First-principles data

formula  space group  system  theory  remark  result  observed
ZrTiO4  Cmmm  -1.5% uniaxial strain along [001]  PBEsol  -  volume 11.5 Å³/atom  -
monoclinic AlGaO3  Cm  (001) in-plane biaxial strain of -1.5%  PET-OMAD-S (machine-learned potential)  -  energy relative to the unstrained cell 4.711 meV/atom; mean in-plane stress, positive in tension -4.997 GPa  -
rhombohedral CSiV2  R-3m  fixed Nb2CSi cell  PBEsol  -  lowest optical phonon at the zone centre (negative if imaginary) 83.07 cm⁻¹  -
hexagonal BaPt5  P6/mmm  (0001) in-plane biaxial strain of -1%  r2SCAN  -  volume 19.2 Å³/atom  -
rhombohedral AgAu4In  R3  (0001) in-plane biaxial strain of +2%  AM05  -  density of states within about 0.2 eV of the Fermi level 0.320 states/eV per atom  -
tetragonal CHfNNb  P4/mmm  -  rSCAN  -  density of states within about 0.2 eV of the Fermi level 0.359 states/eV per atom; mean Fermi velocity 7.850 10⁵ m/s  -
B27 BFe  -  (001) in-plane biaxial strain of -2.25%  PBE  -  volume 7.8 Å³/atom  unstrained BFe (Pnma): volume = 8.23 Å³/atom (300 K, diffraction)
MgCdGe2O4  P4mm  -  LDA  doubtful  mean electron effective mass 0.75 m_e  -
AlI3  -  two-dimensional structure, strained +1% along both in-plane axes  r2SCAN+D3(BJ)  -  ionization energy 6.56 eV  -
2H-AlN  -  uniaxial strain ∥ [0001]: +1%  PET-OMat-S (machine-learned potential)  without LO-TO splitting  highest zone-center phonon frequency 699 cm-1  AlN (F-43m): highest zone-centre phonon = 646 cm⁻¹ (film, infrared spectroscopic ellipsometry)
orthorhombic HfO6Sr2Zr  Amm2  -  MACE-MPA-0 (machine-learned potential)  -  lowest optical phonon at the zone centre (negative if imaginary) 18.75 cm⁻¹  -
tetragonal BiCa2O6Ta  I4/m  at p = 4 GPa  LDA  -  mean electron effective mass 0.70 m_e  -